DFT results

Task: estimate the DFT-HSE06 result for CoVSiGe (P2₁/m, no. 11) (2:2 superlattice).
Answer: density of states within about 0.4 eV of the Fermi level 0.404 states/eV per atom

Task: estimate the HSE06@PBE result for ZnCdS₂ (R3m, no. 160).
Answer: calculated band gap 2.30 eV

Task: estimate the MACE-MPA-0 (machine-learned potential) result for LiHg2InS4 (I-4).
Answer: formation energy -0.54 eV per atom

Q: What does HSE12s give for VCaSrO₃ (P2/c, no. 13) (2:2 superlattice) (remark: not the ground state)?
A: The largest spin moment on one atom is 2.447 μB.

Q: What does HISS give for a sheet of CrSCl (two layers, turned 180°, Cl over Cl)?
A: The largest spin moment on one atom is 3.024 μB.

Task: estimate the mBEEF result for cubic CdSe (F-43m, no. 216).
Answer: volume 29.3 Å³ per atom
When CdSe (P63mc) is measured, the volume is 28.05 Å³/atom (diffraction).

Task: estimate the MACE-MPA-0 (machine-learned potential) result for Na4SiGeO6 (Cm) (1 + 1 superlattice).
Answer: shear modulus (Hill average) 30.72 GPa, Young's modulus (Hill average) 78.42 GPa, highest zone-centre vibration of the computed cell 950.8 cm⁻¹, Poisson's ratio (Hill average) 0.277, longitudinal speed of sound in a polycrystal 5.886 km/s and transverse speed of sound in a polycrystal 3.271 km/s

Q: What does DFT-PBEsol give for PtIr₃Ba₂ (R-3m, no. 166)?
A: The volume is 19.8 Å³ per atom.

Q: What does DFT-PBEsol give for CoRhPtW (Pma2, no. 28) (2:2 superlattice)?
A: The volume is 13.5 Å³ per atom.

Q: What does DFT-r2SCAN give for Li₄SiGeTe₆ (Pmm2, no. 25) (1:1 superlattice)?
A: The calculated band gap is 0.29 eV.

Q: What does r2SCAN+SOC give for AlRe₂V₂W (Imm2, no. 44) (1:1 superlattice)?
A: The volume is 14.8 Å³ per atom.

Q: What does optB88-vdW give for V2CSn MAX phase (P63/mmc) (remark: doubtful: it includes the strain energy of another functional's geometry)?
A: The formation energy is -0.38 eV per atom.

Task: estimate the PET-OMAD-S (machine-learned potential) result for In₃OsHf₂ (P6₃/mmc, no. 194).
Answer: volume 19.6 Å³ per atom

Task: estimate the DFT-PBEsol result for Ni₂RuFeV₂Hf₂ (Pmm2, no. 25) (2:2 superlattice).
Answer: volume 13.8 Å³ per atom

Q: What does DFT-PBEsol give for Ti4NiPt (P4/nmm) (2 + 2 superlattice)?
A: The volume is 14.9 Å³ per atom.

Task: estimate the DFT (LDA) result for CuSiAsS (R3m) (remark: doubtful: the gap is so narrow that the bands may be inverted).
Answer: electron effective mass 0.23 electron masses

Task: estimate the vdW-DF-C09 result for InPdPtY (P6₃mc, no. 186).
Answer: density of states within about 0.4 eV of the Fermi level 0.530 states/eV per atom

Task: estimate the DFT-r2SCAN result for RhCoBaAsP (C222, no. 21) (2:2 superlattice).
Answer: density 6.859 g/cm³, mean distance to the nearest neighbour 2.515 Å, lattice constant a 5.516 Å, lattice constant b 12.89 Å, lattice constant c 11.03 Å and mean distance from P to its 4 nearest neighbours 2.277 Å

Q: What does DFT-r2SCAN give for TiZrGe₂O₈ (I-4m2, no. 119) (1:1 superlattice) (remark: doubtful)?
A: The electron effective mass is 3.94 electron masses.

Task: estimate the DFT-PBEsol result for Cu₂Pt₂IrCo (C2/m, no. 12) (1:1 superlattice).
Answer: density 16.15 g/cm³, mean distance to the nearest neighbour 2.595 Å, lattice constant a 11.59 Å, lattice constant b 2.668 Å, lattice constant c 5.204 Å and β of the conventional cell 101.0 °

Task: estimate the SevenNet-l3i5 (machine-learned potential) result for Zn₂Au₂YMg (P-3m1, no. 164).
Answer: formation energy -0.57 eV per atom

Q: What does DFT-HSE06 give for Hf3Zr3CN (P3) (1 + 1 superlattice) (remark: doubtful: it includes the strain energy of another functional's geometry)?
A: The formation energy is -0.77 eV per atom.

Q: What does rev-vdW-DF2 give for Sn₂Au₃Ag₃ (Pmm2, no. 25) (1:1 superlattice)?
A: The density of states within about 0.4 eV of the Fermi level is 0.305 states/eV per atom.

Q: What does TPSS give for Al₂MgSe₂S₂ (P-4, no. 81) (2:2 superlattice)?
A: The volume is 24.1 Å³ per atom.

Task: estimate the DFT-PBEsol result for Zn₄S₂SeTe (I-4, no. 82).
Answer: formation energy -0.65 eV per atom

Q: What does RPA@r2SCAN give for SnMgN₂ (Cm, no. 8)?
A: The formation energy is -0.43 eV per atom.

Q: What does DFT-r2SCAN give for Zn₂YLaAs₂O₂ (P4mm, no. 99) (1:1 superlattice)?
A: The hole mass (harmonic mean over directions) is 0.354 m_e and the median energy of the optical transitions is 4.394 eV.

Task: estimate the DFT (LDA) result for Bi₂Se₂ICl (P3m1, no. 156) (1:1 superlattice).
Answer: formation energy -0.72 eV per atom

Q: What does optPBE-vdW give for Ba₂SbSnAs (P2₁/m, no. 11)?
A: The volume is 39.6 Å³ per atom.

Q: What does RPA@r2SCAN give for Al₂IrCoBe₈ (P-4m2, no. 115) (1:1 superlattice)?
A: The formation energy is -0.46 eV per atom.

Q: What does DFT-HSE06 give for Ga₂CoMgBa (P4/mmm, no. 123) (remark: doubtful: it includes the strain energy of another functional's geometry)?
A: The formation energy is -0.18 eV per atom.

Q: What does DFT-PBEsol give for SnGaIr₂ (P-6m2, no. 187)?
A: The volume is 17.7 Å³ per atom.